{"formula": "LaNi2RhGa4", "sg": "R-3m", "xc": "r²SCAN", "atomic volume [Å³ per atom]": 16.6}
{"formula": "GaAu3Sr3", "sg": "C2/m", "xc": "r²SCAN", "atomic volume [Å³ per atom]": 27.3}
{"formula": "NiRuIr2", "sg": "P4/mmm", "xc": "r²SCAN", "atomic volume [Å³ per atom]": 13.2}
{"formula": "GaCu2LaGe", "sg": "P4/nmm", "xc": "r²SCAN", "atomic volume [Å³ per atom]": 18.1}
{"formula": "Au9Mn2Mg", "sg": "P4/mmm", "xc": "r²SCAN", "atomic volume [Å³ per atom]": 17.2}
{"formula": "PdPtCuZn", "sg": "F-43m", "xc": "r²SCAN", "atomic volume [Å³ per atom]": 13.6}
{"formula": "Pt2TaGa", "sg": "P63/mmc", "xc": "r²SCAN", "atomic volume [Å³ per atom]": 16.3}
{"formula": "C16H15BrN2O2", "sg": "Cc", "xc": "r2SCAN+rVV10", "atomic volume [Å³ per atom]": 9.4}
{"formula": "BaHf2CuP4", "sg": "Cmcm", "xc": "r²SCAN", "atomic volume [Å³ per atom]": 20.9}
{"formula": "C10H15N3O2", "sg": "P2/c", "xc": "r2SCAN+rVV10", "atomic volume [Å³ per atom]": 8.3}
{"formula": "Pd6Ba2BP", "sg": "R-3m", "xc": "r²SCAN", "atomic volume [Å³ per atom]": 19.0}
{"formula": "TlMgLi", "sg": "P6_3/mmc", "xc": "r²SCAN", "atomic volume [Å³ per atom]": 20.6}
{"formula": "GaPtY2", "sg": "P2_1/m", "xc": "r²SCAN", "atomic volume [Å³ per atom]": 22.9}
{"formula": "GaPO4", "sg": "R-3", "xc": "r²SCAN", "atomic volume [Å³ per atom]": 23.5, "expt.": "GaPO4 (P3121): volume = 12.74 Å³/atom (293 K, diffraction)"}
{"formula": "Fe31Si12", "sg": "P321", "xc": "r²SCAN", "atomic volume [Å³ per atom]": 11.7}
{"formula": "CaLaPd5Ga2", "sg": "P4/mmm", "xc": "r²SCAN", "atomic volume [Å³ per atom]": 18.7}
{"formula": "Cu5Ge", "sg": "C2/m", "xc": "r²SCAN", "atomic volume [Å³ per atom]": 12.0}
{"formula": "CuPb2Cs3F9", "sg": "C2/m", "xc": "r²SCAN", "atomic volume [Å³ per atom]": 19.4}
{"formula": "Ni6BaAs2", "sg": "P4/mmm", "xc": "r²SCAN", "atomic volume [Å³ per atom]": 15.8}
{"formula": "CoSi4", "sg": "I4/mmm", "xc": "r²SCAN", "atomic volume [Å³ per atom]": 13.9}
{"formula": "CsMo6Se7", "sg": "R-3", "xc": "r²SCAN", "atomic volume [Å³ per atom]": 24.6}
{"formula": "CaNi2P2O8", "sg": "C2/c", "xc": "r2SCAN+U", "atomic volume [Å³ per atom]": 11.8}
{"formula": "Ga4CuRh3", "sg": "I4/mmm", "xc": "r²SCAN", "atomic volume [Å³ per atom]": 13.6}
{"formula": "In3Au2Pd2", "sg": "Cmmm", "xc": "r²SCAN", "atomic volume [Å³ per atom]": 18.6}
{"formula": "Tl3HSe2O8", "sg": "Cm", "xc": "r²SCAN", "atomic volume [Å³ per atom]": 16.8}
{"formula": "Cd2Fr3Cl7", "sg": "I4/mmm", "xc": "r2SCAN+rVV10", "atomic volume [Å³ per atom]": 31.8}
{"formula": "BiAuPd3", "sg": "P2_1/m", "xc": "r²SCAN", "atomic volume [Å³ per atom]": 17.4}
{"formula": "TcCdSr2O6", "sg": "P-1", "xc": "r²SCAN", "atomic volume [Å³ per atom]": 13.5}
{"formula": "MgMn2O4 (magnesium manganite)", "sg": "I4_1/a", "xc": "r2SCAN+U", "atomic volume [Å³ per atom]": 10.8, "expt.": "MgMn2O4 (I41/amd): volume = 10.88 Å³/atom (diffraction)"}
{"formula": "Ti6ZrSb6", "sg": "P6/mmm", "xc": "r²SCAN", "atomic volume [Å³ per atom]": 20.0}
{"formula": "Co6FeGe3", "sg": "P2_1/m", "xc": "r²SCAN", "atomic volume [Å³ per atom]": 11.7}
{"formula": "La2RhPtGe4", "sg": "Amm2", "xc": "r²SCAN", "atomic volume [Å³ per atom]": 20.9}